Calculated properties

crystal & symmetry & case & method & remark & result & experiment \\
\hline
Ni$_6$PdW & P4/mmm, No. 123 & - & PET-OMat-S (machine-learned potential) & - & second-order elastic constant C$_{44}$ 114.3 GPa; polycrystalline Poisson's ratio ν (Hill average) 0.317; polycrystalline longitudinal sound velocity 5.325 km s⁻¹; polycrystalline shear wave velocity 2.757 km s⁻¹; θ$_D$ from elastic constants 402.0 K & - \\
Mn$_3$Se$_6$V & R$\bar{3}$, No. 148 & (0001) plane strained biaxially by +1.6% & GGA-PBEsol & - & magnetic moment 0.98 Bohr magnetons per atom & - \\
MgS$_4$Ta$_2$ & Imm2, No. 44 & P = 8 GPa & TPSSh & - & calculated minimum direct band gap 0.974 eV & - \\
As$_2$Ba$_3$In$_2$P$_2$ & Cm, No. 8 & - & SOGGA & - & calculated energy gap 0.00 eV & - \\
MgO$_4$Ti$_2$ & Cmcm, No. 63 & - & PET-OMat-S (machine-learned potential) & - & atomic volume 10.0 Å^3/atom & - \\
caesium manganese bromide & P6$_3$/mmc, No. 194 & (0001) biaxial strain, ε$_∥$ = +2%, ε$_⊥$ = 0 & HISS & not the ground state & calculated energy gap 4.50 eV & - \\
Co$_3$Cu$_4$Hf$_3$ & P3m1, No. 156 & - & GGA-PBEsol & - & electronic density of states near the Fermi level (within about 0.2 eV) 1.004 states/eV per atom; degree of spin polarisation around E$_F$ -41.60 %; largest local spin magnetic moment μ$_{spin}$ 1.755 Bohr magnetons & - \\
HfN$_6$Zr$_5$ & P$\bar{6}$2m, No. 189 & constrained to the HfZr$_5$O$_6$ lattice & r²SCAN & - & electronic density of states near the Fermi level (within about 0.4 eV) 0.448 states/eV per atom; G$_{VRH}$ 88.32 GPa; modulus of elasticity (Hill average) 235.2 GPa; second-order elastic constant C$_{11}$ 316.3 GPa; second-order elastic constant C$_{12}$ 228.2 GPa; second-order elastic constant C$_{13}$ 126.8 GPa & - \\
CrIr$_4$V$_3$Zr$_8$ & Pm$\bar{3}$m, No. 221 & - & GGA-PBEsol & - & atomic volume 17.2 Å^3/atom & - \\
Ra$_4$SrTe$_5$ & R$\bar{3}$m, No. 166 & - & r²SCAN & - & electron band mass 0.39 mₑ & - \\
BaCuOS & Pmmm, No. 47 & +0.75% strain applied along the [001] axis & r²SCAN & - & atomic volume 20.1 Å^3/atom & - \\
ordered Hf$_{0.5}$Ti$_{0.5}$Nb$_{0.5}$Ta$_{0.5}$C$_2$ & P$\bar{1}$, No. 2 & (100) biaxial strain, ε$_∥$ = -2.4%, ε$_⊥$ = 0 & HSE12 & - & calculated energy gap 0.00 eV & - \\
Ga$_2$VZn & I$\bar{4}$m2, No. 119 & - & GGA-PBEsol & - & calculated energy gap 0.00 eV & - \\
AsCo$_2$InP & Fmm2, No. 42 & - & PBEsol+DMFT & - & maximum PM-phase persistent d-shell moment 0.164 Bohr magnetons; maximum short-time (τ = 0) d-shell moment 1.386 Bohr magnetons; quasiparticle mass enhancement 1.289 & - \\
Cu$_2$GeS$_4$Sr & I$\bar{4}$2m, No. 121 & - & HSE & - & atomic volume 20.6 Å^3/atom & Cu2GeS4Sr (P32): volume 20.81 Å³/atom (diffraction) \\
Al$_4$CuNi & C2/m, No. 12 & - & GGA-PBEsol & - & atomic volume 13.7 Å^3/atom & - \\
CoSi$_2$Zr$_2$ & C2/m, No. 12 & +0.75% strain applied along the [001] axis & SevenNet-0 (machine-learned potential) & - & elastic strain energy 0.382 meV atom⁻¹; uniaxial stress (tension positive) 1.001 GPa & - \\
ScSb3Se4Te2 & Cm & - & PET-OMat-S+D3(BJ) (machine-learned potential) & - & bulk modulus B 35 GPa & - \\
CrFe$_3$Se$_4$ & P$\bar{4}$3m, No. 215 & - & OFR2 & doubtful & ΔH$_f$ -0.25 eV/atom & - \\
ordered Ca$_2$Sn$_{0.5}$Si$_{0.5}$O$_4$ & Cmmm, No. 65 & - & HSE & - & atomic volume 12.0 Å^3/atom & - \\
perovskite potassium zinc trifluoride & Pm$\bar{3}$m, No. 221 & (110) plane strained biaxially by -1.2% & GGA-PBEsol & - & electron band mass 0.44 mₑ & - \\
Ni$_4$PtRh$_5$ & P3m1, No. 156 & -2.4% strain applied along the [0001] axis & GGA-PBEsol & - & average lateral strain 0.731 % & - \\
CBrN & R3m & - & rVV10 & - & electron band mass 0.85 mₑ & - \\
C$_5$H$_5$F$_3$GaN & P2$_1$/c, No. 14 & - & DD-RSH-CAM & - & calculated energy gap 6.47 eV & - \\